First-principles data

calciotantite (CaTa$_{4}$O$_{11}$)
functional: r²SCAN+U
D$_{calc}$: 7.58 g/cc
experimental value: density 7.54 g/cm³ (calciotantite)

V$_{2}$Os$_{7}$C in R3m
functional: r²SCAN
D$_{calc}$: 18.56 g/cc
cohesion energy: 7.55 eV/atom
DOS(E$_{F}$): 0.52 per eV per atom

CuMgF4 in C2/m
functional: r²SCAN+U
D$_{calc}$: 4.06 g/cc

AlVO4 in P2/c
functional: r²SCAN+U
D$_{calc}$: 2.64 g/cc

KSrSbO$_{3}$ in P2$_{1}$3
functional: r²SCAN
D$_{calc}$: 3.90 g/cc
decomposition energy (negative if stable): 80 meV atom⁻¹
cohesion energy: 4.34 eV/atom

Al3O3(PO4) in P31m
functional: r²SCAN
D$_{calc}$: 2.92 g/cc
decomposition energy (negative if stable): 75 meV atom⁻¹
cohesion energy: 6.08 eV/atom

TiCoB$_{4}$ in Pbam
functional: r²SCAN
D$_{calc}$: 5.17 g/cc
decomposition energy (negative if stable): 121 meV atom⁻¹
cohesion energy: 6.23 eV/atom
DOS(E$_{F}$): 0.36 per eV per atom

ordered Sn$_{0.6}$Ge$_{0.4}$Te in R3m
functional: r²SCAN+rVV10
D$_{calc}$: 6.27 g/cc
cohesion energy: 3.25 eV/atom

Tl$_{2}$HgS$_{2}$ in Pnnm
functional: r²SCAN
D$_{calc}$: 7.31 g/cc
decomposition energy (negative if stable): 25 meV atom⁻¹
cohesion energy: 2.43 eV/atom

body-centered tetragonal boron nitride
functional: r²SCAN
D$_{calc}$: 3.35 g/cc
decomposition energy (negative if stable): 169 meV atom⁻¹
cohesion energy: 6.70 eV/atom
experimental value: BN (F-43m): cohesive energy 6.76 eV per atom (with the zero-point energy taken out); BN (cubic (c-BN), F-43m): density 3.49 g/cm³

Sc$_{2}$MgB$_{6}$ in Pbam
functional: r²SCAN
D$_{calc}$: 3.32 g/cc
decomposition energy (negative if stable): 63 meV atom⁻¹
cohesion energy: 5.82 eV/atom
DOS(E$_{F}$): 0.19 per eV per atom

Li$_{2}$RuSi$_{3}$ in P6$_{3}$/mmc
functional: r²SCAN
D$_{calc}$: 3.90 g/cc
decomposition energy (negative if stable): 73 meV atom⁻¹
cohesion energy: 4.25 eV/atom
DOS(E$_{F}$): 0.57 per eV per atom

HfTi$_{2}$Nb$_{4}$ in R-3m
functional: r²SCAN
D$_{calc}$: 8.34 g/cc
decomposition energy (negative if stable): 58 meV atom⁻¹
cohesion energy: 5.86 eV/atom
DOS(E$_{F}$): 1.26 per eV per atom

CsZnScS$_{3}$ in Pnma
functional: r²SCAN+rVV10
D$_{calc}$: 3.68 g/cc
decomposition energy (negative if stable): 33 meV atom⁻¹
cohesion energy: 4.31 eV/atom

Mg$_{2}$Mn(CN$_{2}$)$_{3}$ in P6$_{3}$/mcm
functional: r²SCAN
D$_{calc}$: 2.81 g/cc
decomposition energy (negative if stable): 1 meV atom⁻¹
cohesion energy: 5.46 eV/atom

MgP$_{8}$Te in P2$_{1}$/m
functional: r²SCAN+rVV10
D$_{calc}$: 2.87 g/cc
decomposition energy (negative if stable): 40 meV atom⁻¹
cohesion energy: 3.44 eV/atom

VO2F in Pmmn
functional: r²SCAN+rVV10
D$_{calc}$: 3.29 g/cc
decomposition energy (negative if stable): 77 meV atom⁻¹
cohesion energy: 5.47 eV/atom

Ba$_{2}$CuWO$_{6}$ in C2/m
functional: r²SCAN+U
D$_{calc}$: 7.35 g/cc
decomposition energy (negative if stable): 30 meV atom⁻¹

BaTeF$_{6}$ in P2$_{1}$
functional: r²SCAN+rVV10
D$_{calc}$: 5.26 g/cc
cohesion energy: 4.31 eV/atom

TiO in I4/mmm
functional: r²SCAN+U
D$_{calc}$: 5.00 g/cc
decomposition energy (negative if stable): 118 meV atom⁻¹
experimental value: TiO (NaCl structure, Fm-3m): density 4.93 g/cm³ (about 16% of lattice sites vacant)

KNa5(PO4)2 in P21
functional: r²SCAN
D$_{calc}$: 2.60 g/cc
cohesion energy: 4.59 eV/atom

GeVO4 in I41md
functional: r²SCAN+U
D$_{calc}$: 5.43 g/cc
decomposition energy (negative if stable): -1 meV atom⁻¹

Bi$_{3}$Ir$_{8}$Sb$_{5}$Se$_{5}$S$_{3}$ in R3
functional: r²SCAN
D$_{calc}$: 11.28 g/cc
decomposition energy (negative if stable): 19 meV atom⁻¹
cohesion energy: 4.53 eV/atom

Cs2SeO3 in P-3m1
functional: r²SCAN
D$_{calc}$: 4.33 g/cc
decomposition energy (negative if stable): -59 meV atom⁻¹
cohesion energy: 3.65 eV/atom

CsPrMgS$_{3}$ in Cmcm
functional: r²SCAN+rVV10
D$_{calc}$: 3.65 g/cc
decomposition energy (negative if stable): 55 meV atom⁻¹

ScNi$_{2}$B$_{2}$C (scandium nickel borocarbide) in P4/mmm
functional: r²SCAN
D$_{calc}$: 5.49 g/cc
decomposition energy (negative if stable): 434 meV atom⁻¹
cohesion energy: 5.66 eV/atom
DOS(E$_{F}$): 0.44 per eV per atom

HgNbS$_{2}$ in P6$_{3}$/mmc
functional: rev-vdW-DF2
D$_{calc}$: 6.86 g/cc
DOS(E$_{F}$): 0.70 per eV per atom

TlAgS$_{2}$ in I-42d
functional: r²SCAN+rVV10
D$_{calc}$: 6.18 g/cc
decomposition energy (negative if stable): 20 meV atom⁻¹
cohesion energy: 3.12 eV/atom

Ga$_{3}$OCl$_{5}$ in P-1
functional: r²SCAN+rVV10
D$_{calc}$: 2.91 g/cc
cohesion energy: 3.45 eV/atom

Cs$_{3}$K$_{3}$Pd$_{2}$PtC$_{6}$ in Cm
functional: r²SCAN
D$_{calc}$: 4.14 g/cc
decomposition energy (negative if stable): 12 meV atom⁻¹
cohesion energy: 4.37 eV/atom

Ca$_{2}$YN$_{2}$ in R-3m
functional: r²SCAN
D$_{calc}$: 3.28 g/cc
decomposition energy (negative if stable): 13 meV atom⁻¹
cohesion energy: 4.88 eV/atom
DOS(E$_{F}$): 0.14 per eV per atom

Ba$_{3}$BiAu$_{3}$F$_{3}$ in R-3m
functional: optB86b-vdW
D$_{calc}$: 7.99 g/cc
decomposition energy (negative if stable): 197 meV atom⁻¹
DOS(E$_{F}$): 0.12 per eV per atom